Relaxed structures from a DFT study of Rh on B's site in BP (F-43m)

They can include metastable forms and reference structures, such as a clean host or a free molecule. Learned potentials proposed many of the starting structures, and made any amorphous part.

A periodic cell (B26P27Rh, charge -2), relaxed in HSE06 with forces of up to 0.29 eV/Å left:
54
Lattice="-6.8043 0 6.8043 0 6.8043 6.8043 -6.8043 6.8043 0" pbc="T T T"
B -6.819 4.541 2.283
B -9.063 6.787 2.279
B -4.564 6.806 2.278
B -6.808 9.053 2.282
P -3.412 3.394 3.4
P -5.681 5.665 3.405
P -7.945 7.929 3.405
B -2.316 6.815 4.504
B -4.544 9.066 4.545
B -6.795 11.292 4.503
B -4.544 4.529 4.557
B -6.814 6.796 4.554
B -9.082 9.066 4.557
P -5.685 3.383 5.668
P -7.952 5.659 5.673
P -3.395 5.669 5.67
P -10.23 7.924 5.669
P -5.676 7.933 5.673
P -7.941 10.212 5.668
B -6.814 4.524 6.816
B -9.089 6.795 6.816
B -4.537 6.799 6.816
B -11.379 9.038 6.823
B -6.812 9.07 6.815
B -2.312 9.104 6.804
B -4.511 11.294 6.804
B -9.053 11.357 6.824
P -7.951 3.378 7.936
P -10.237 5.659 7.935
P -5.679 5.664 7.941
P -7.947 7.93 7.941
P -3.389 7.933 7.935
P -10.217 10.198 7.929
P -5.677 10.216 7.936
P -12.516 7.913 8
P -7.916 12.484 8
B -9.074 4.54 9.072
B -6.813 6.797 9.091
B -9.083 9.066 9.081
B -4.553 9.054 9.07
B -11.349 11.331 9.081
P -7.951 5.66 10.219
P -10.232 7.921 10.189
P -5.675 7.933 10.218
P -12.493 10.183 10.191
P -7.938 10.213 10.191
P -10.2 12.477 10.189
B -6.831 9.105 11.308
B -9.083 11.331 11.349
B -11.311 13.583 11.309
P -8.159 8.155 12.304
P -12.272 12.243 12.304
P -10.216 10.199 12.489
Rh -6.814 6.796 13.318

A periodic cell (B26P27Rh, charge +2), relaxed in DD-RSH-CAM with forces of up to 0.23 eV/Å left:
54
Lattice="-6.8043 0 6.8043 0 6.8043 6.8043 -6.8043 6.8043 0" pbc="T T T"
Rh -6.802 6.805 0.093
B -2.295 0.03 2.286
B -0.019 2.297 2.286
B -6.783 4.507 2.287
B -4.507 6.773 2.285
P -3.402 3.401 3.387
P -5.677 5.674 3.402
P -7.93 7.935 3.401
B -4.531 0.031 4.522
B -6.781 2.27 4.522
B -2.266 2.269 4.525
B -9.072 4.533 4.543
B -4.536 4.535 4.526
B -0.023 4.532 4.522
B -6.804 6.804 4.535
B -2.272 6.771 4.521
B -4.536 9.074 4.543
P -5.677 3.418 5.656
P -7.935 5.671 5.66
P -3.421 5.675 5.657
P -10.186 7.933 5.656
P -5.672 7.936 5.66
P -7.93 10.19 5.657
B -4.512 2.291 6.756
B -6.805 4.541 6.8
B -2.291 4.512 6.756
B -9.067 6.802 6.8
B -4.54 6.806 6.8
B -6.803 9.066 6.801
P -7.938 3.411 7.917
P -10.194 5.666 7.916
P -5.673 5.674 7.923
P -7.934 7.933 7.924
P -3.412 7.941 7.916
P -5.67 10.197 7.917
P -10.205 10.206 7.958
P -12.316 8.094 8.075
P -8.096 12.318 8.076
B -9.073 4.531 9.065
B -4.547 4.545 9.071
B -6.803 6.804 9.063
B -9.061 9.062 9.072
B -4.534 9.075 9.065
P -7.935 5.669 10.178
P -5.672 7.938 10.179
P -10.196 7.95 10.209
P -12.465 10.217 10.21
P -7.947 10.195 10.209
P -10.216 12.46 10.209
P -8.037 8.031 12.361
P -12.376 12.379 12.361
P -10.206 10.206 12.471
B -9.087 9.087 13.602
B -11.324 11.325 13.602

A periodic cell (B26P27Rh), relaxed in DD-RSH-CAM with forces of up to 0.34 eV/Å left:
54
Lattice="-6.8043 0 6.8043 0 6.8043 6.8043 -6.8043 6.8043 0" pbc="T T T"
B -2.347 2.351 0.046
B -4.456 4.456 0.046
B -2.255 0.003 2.256
B -4.549 2.256 2.317
B -6.805 4.549 2.256
B -2.254 4.551 2.317
B -4.548 6.804 2.257
P -3.401 3.403 3.421
P -5.676 5.676 3.392
P -7.932 7.934 3.392
B -6.838 2.317 4.544
B -9.069 4.541 4.546
B -4.544 4.547 4.547
B -11.305 6.775 4.549
B -6.804 6.806 4.542
B -2.303 6.835 4.549
B -9.063 9.063 4.547
B -4.539 9.07 4.546
B -6.768 11.295 4.545
P -5.682 3.419 5.671
P -7.935 5.675 5.671
P -3.414 5.683 5.673
P -10.194 7.927 5.673
P -5.672 7.936 5.672
P -7.925 10.192 5.671
B -4.538 2.269 6.784
B -6.809 4.547 6.824
B -2.265 4.537 6.784
B -9.064 6.8 6.824
B -4.542 6.81 6.824
B -6.799 9.064 6.824
P -12.456 7.958 7.945
P -10.206 10.207 7.931
P -7.955 12.456 7.946
P -7.946 3.42 7.951
P -10.19 5.662 7.951
P -5.673 5.676 7.952
P -7.934 7.934 7.953
P -3.417 7.949 7.952
P -5.661 10.19 7.951
B -6.802 2.257 9.06
B -6.803 6.805 9.107
B -9.074 9.078 9.078
B -11.337 11.337 9.078
P -10.224 7.941 10.188
P -12.474 10.183 10.184
P -7.937 10.233 10.184
P -10.187 12.474 10.188
P -7.919 5.685 10.255
P -5.688 7.925 10.255
P -8.17 8.187 12.429
P -12.243 12.231 12.433
P -10.206 10.207 12.477
Rh -6.805 6.808 13.298

A periodic cell (B26P27Rh, charge -1, net moment 1 μB), relaxed in DD-RSH-CAM with forces of up to 0.41 eV/Å left:
54
Lattice="-6.8043 0 6.8043 0 6.8043 6.8043 -6.8043 6.8043 0" pbc="T T T"
B -2.323 2.33 0.017
B -4.479 4.478 0.017
B -4.545 2.259 2.288
B -6.809 4.546 2.272
B -9.058 6.799 2.269
B -4.55 6.814 2.266
B -6.797 9.064 2.268
P -3.4 3.404 3.408
P -5.674 5.678 3.395
P -7.932 7.936 3.394
B -6.828 2.313 4.521
B -9.069 4.54 4.545
B -4.541 4.543 4.548
B -11.302 6.783 4.522
B -6.803 6.807 4.547
B -2.305 6.829 4.524
B -9.067 9.067 4.549
B -4.537 9.072 4.544
B -6.779 11.299 4.522
P -5.678 3.404 5.669
P -7.937 5.674 5.673
P -3.401 5.68 5.668
P -10.207 7.931 5.67
P -5.669 7.939 5.672
P -7.929 10.207 5.667
B -4.554 2.253 6.804
B -6.807 4.539 6.819
B -2.248 4.554 6.802
B -9.073 6.803 6.82
B -4.533 6.81 6.819
B -6.8 9.073 6.818
P -7.943 3.402 7.941
P -10.211 5.666 7.941
P -5.672 5.676 7.944
P -7.935 7.937 7.944
P -3.396 7.947 7.941
P -10.205 10.209 7.926
P -5.663 10.21 7.941
P -12.487 7.935 7.97
P -7.929 12.475 7.977
B -9.062 4.55 9.092
B -6.804 6.806 9.097
B -9.074 9.076 9.076
B -11.339 11.339 9.076
P -7.932 5.677 10.234
P -10.222 7.934 10.189
P -5.676 7.935 10.233
P -12.48 10.19 10.188
P -7.934 10.225 10.188
P -10.191 12.479 10.188
P -8.159 8.175 12.359
P -12.252 12.242 12.36
P -10.206 10.208 12.481
Rh -6.8 6.811 13.314

A periodic cell (B26P27Rh, charge +1, net moment 1 μB), relaxed in DD-RSH-CAM with forces of up to 0.23 eV/Å left:
54
Lattice="-6.8043 0 6.8043 0 6.8043 6.8043 -6.8043 6.8043 0" pbc="T T T"
B -2.309 2.316 0.015
B -4.489 4.493 0.015
B -2.276 0.02 2.276
B -4.538 2.267 2.286
B -0.008 2.283 2.276
B -6.79 4.527 2.277
B -2.26 4.543 2.286
B -4.522 6.79 2.276
P -3.399 3.405 3.404
P -5.673 5.677 3.4
P -7.929 7.937 3.399
B -6.804 2.297 4.531
B -9.068 4.54 4.545
B -4.537 4.542 4.538
B -11.317 6.811 4.533
B -6.801 6.807 4.54
B -2.286 6.802 4.533
B -9.065 9.072 4.538
B -4.535 9.074 4.545
B -6.799 11.317 4.53
P -5.676 3.42 5.666
P -7.933 5.676 5.667
P -3.414 5.681 5.666
P -10.189 7.933 5.666
P -5.669 7.938 5.667
P -7.926 10.194 5.666
B -4.523 2.282 6.775
B -6.804 4.546 6.812
B -2.276 4.527 6.774
B -9.064 6.804 6.813
B -4.539 6.81 6.813
B -6.799 9.068 6.812
P -7.939 3.417 7.933
P -10.192 5.667 7.933
P -5.67 5.677 7.938
P -7.932 7.937 7.938
P -3.411 7.947 7.933
P -10.203 10.209 7.945
P -5.664 10.197 7.933
P -12.383 8.03 8.024
P -8.026 12.387 8.024
B -4.537 4.542 9.076
B -6.801 6.807 9.084
B -9.065 9.072 9.076
P -7.926 5.679 10.214
P -10.207 7.947 10.201
P -5.677 7.935 10.214
P -12.468 10.203 10.198
P -7.939 10.216 10.198
P -10.2 12.471 10.2
P -8.107 8.118 12.381
P -12.3 12.299 12.38
P -10.203 10.209 12.476
Rh -6.8 6.807 13.516

A periodic cell (B26P27Rh, charge -2), relaxed in DD-RSH-CAM with forces of up to 0.23 eV/Å left:
54
Lattice="-6.8043 0 6.8043 0 6.8043 6.8043 -6.8043 6.8043 0" pbc="T T T"
B -6.82 4.543 2.282
B -9.06 6.786 2.277
B -4.566 6.807 2.276
B -6.807 9.051 2.28
P -3.412 3.394 3.399
P -5.682 5.666 3.403
P -7.944 7.928 3.403
B -2.314 6.815 4.506
B -4.544 9.066 4.546
B -6.795 11.294 4.506
B -4.544 4.529 4.556
B -6.814 6.796 4.554
B -9.082 9.065 4.555
P -5.685 3.384 5.667
P -7.952 5.66 5.673
P -3.396 5.669 5.669
P -10.228 7.924 5.668
P -5.676 7.933 5.672
P -7.941 10.211 5.667
B -6.814 4.524 6.816
B -9.089 6.795 6.817
B -4.538 6.799 6.816
B -11.379 9.038 6.822
B -6.812 9.07 6.816
B -2.313 9.105 6.807
B -4.51 11.293 6.807
B -9.053 11.358 6.823
P -7.95 3.378 7.937
P -10.236 5.66 7.935
P -5.679 5.664 7.942
P -7.947 7.93 7.942
P -3.39 7.933 7.936
P -10.217 10.198 7.931
P -5.677 10.216 7.937
P -12.519 7.91 7.992
P -7.913 12.487 7.992
B -9.073 4.541 9.072
B -6.813 6.797 9.092
B -9.082 9.066 9.083
B -4.554 9.053 9.071
B -11.349 11.331 9.083
P -7.952 5.659 10.219
P -10.231 7.921 10.19
P -5.675 7.934 10.218
P -12.493 10.185 10.193
P -7.938 10.212 10.193
P -10.201 12.477 10.19
B -6.831 9.103 11.311
B -9.083 11.332 11.35
B -11.313 13.583 11.311
P -8.162 8.157 12.307
P -12.269 12.241 12.307
P -10.216 10.199 12.488
Rh -6.814 6.796 13.31

A periodic cell (B26P27Rh, charge +1, atomic moments summing to 0.6 μB), relaxed in r2SCAN with forces of up to 0.19 eV/Å left:
54
Lattice="-6.8043 0 6.8043 0 6.8043 6.8043 -6.8043 6.8043 0" pbc="T T T"
B -2.314 2.315 0.016
B -4.491 4.491 0.016
B -2.281 0.015 2.279
B -4.541 2.267 2.287
B -0.009 2.282 2.279
B -6.797 4.525 2.279
B -2.265 4.539 2.287
B -4.525 6.791 2.279
P -3.403 3.403 3.409
P -5.677 5.676 3.399
P -7.933 7.934 3.399
B -6.808 2.301 4.528
B -9.07 4.54 4.548
B -4.543 4.542 4.537
B -11.314 6.81 4.53
B -6.805 6.805 4.541
B -2.296 6.801 4.53
B -9.066 9.068 4.537
B -4.54 9.07 4.548
B -6.802 11.31 4.528
P -5.677 3.417 5.668
P -7.936 5.676 5.672
P -3.417 5.676 5.668
P -10.192 7.935 5.668
P -5.674 7.935 5.672
P -7.932 10.194 5.668
B -4.522 2.284 6.775
B -6.805 4.544 6.812
B -2.283 4.522 6.775
B -9.068 6.805 6.812
B -4.542 6.805 6.812
B -6.805 9.066 6.812
P -7.939 3.416 7.935
P -10.193 5.668 7.935
P -5.675 5.676 7.942
P -7.935 7.935 7.941
P -3.417 7.942 7.935
P -10.207 10.207 7.948
P -5.67 10.195 7.935
P -12.376 8.039 8.032
P -8.038 12.376 8.032
B -4.541 4.54 9.074
B -6.805 6.805 9.086
B -9.069 9.07 9.074
P -7.93 5.677 10.217
P -10.211 7.949 10.2
P -5.679 7.934 10.217
P -12.467 10.201 10.198
P -7.947 10.214 10.198
P -10.203 12.466 10.2
P -8.12 8.125 12.37
P -12.295 12.29 12.37
P -10.207 10.207 12.476
Rh -6.805 6.806 13.501
